* TaMoO4 (Cmmm): r²SCAN V/N 11.8 A^3/atom
* orthorhombic Hf3Ta2Ga2Si (Cmcm, no. 63): r²SCAN V/N 17.9 A^3/atom
* cubic UPt3 (Pm-3m, no. 221): r²SCAN V/N 17.9 A^3/atom; vs measured: UPt3 (P63/mmc): volume = 17.62 Å³/atom (diffraction)
* Ca3SnO4 (P21/m): r²SCAN V/N 14.7 A^3/atom
* tetragonal NbCuSiSb (P4/nmm, no. 129): r2SCAN+rVV10 V/N 17.6 A^3/atom
* Rb2LiNbO4 (Cmc21): r²SCAN V/N 18.5 A^3/atom
* monoclinic NiTi6N7 (C2/m, no. 12): r²SCAN V/N 9.4 A^3/atom
* tetragonal Zn3In2N4 (P42/nmc, no. 137): r²SCAN V/N 13.4 A^3/atom
* rhombohedral HoGaBr6 (R-3m, no. 166): r2SCAN+rVV10 V/N 43.5 A^3/atom
* orthorhombic Sr3Ta3Ni4 (Pbcm, no. 57): r²SCAN V/N 25.0 A^3/atom
* rhombohedral LaAl4Si3 (R-3m, no. 166): GGA-PBEsol V/N 20.0 A^3/atom
* In3MoO6 (R3): r2SCAN+U V/N 12.6 A^3/atom